DFT results

DFT-PBEsol predicts that Ti2Rh4NiPd (space group Cmmm) has a calculated band gap of 0.00 eV.
HSE06+D3 gives Hf3S5Se (space group Cm) (+1.5% shear strain between [010] and [100]) a calculated band gap of 1.67 eV. As measured, unstrained Hf3S5Se (alloy, P-3m1) has a band gap of 1.73 eV (300 K, optical absorption edge).
HISS predicts that monoclinic Zn4S2SeTe (space group Pm) (-1.6% biaxial strain parallel to (001)) has a calculated band gap of 1.99 eV.
DFT (LDA) predicts that rhombohedral InMoN2 (space group R-3m) has a calculated band gap of 0.00 eV.